First-principles data

Crystal; Space group; System; Method; Remark; Volume [Å³/atom]; lab value
Mg5ZnO6; C2/m; -1% biaxial strain in the (001) plane; rigid-ion Morse (force field); -; 9.3; -
Cd₄CaSrSb₄; P3̄m1; biaxially strained by -1% in the (0001) plane; MACE-MPA-0 (machine-learned potential); -; 30.2; -
YSc₂N₃; I4/mmm; -; PBE; -; 12.7; -
GaCuI₄; P2/m; P = 1.5 GPa; PBE+D3(BJ); -; 28.7; GaCuI4 (I-4) at ambient pressure: volume = 35.91 Å³/atom (diffraction)
Cr; Im-3m; -; revPBE; doubtful; 11.7; volume = 11.99 Å³/atom (diffraction)
Al₂CoCu; P4/mmm; -; revPBE; -; 12.7; -
Au₂AgPt; P2/m; -; EAM (force field); -; 16.3; -
Si; I4/mmm; -; PBE; -; 14.6; Si (Fd-3m): volume = 20.02 Å³/atom (diffraction)
TaLaBa₂O₆; R3̄; -; LDA; -; 15.6; -
PbBaH₆; R3̄m; -; SevenNet-0 (machine-learned potential); -; 13.8; -
TaWSiN; Pmm2; -; revPBE; -; 13.5; -
GaSb; -; +2% [111] uniaxial strain; MACE-MPA-0 (machine-learned potential); -; 30.2; -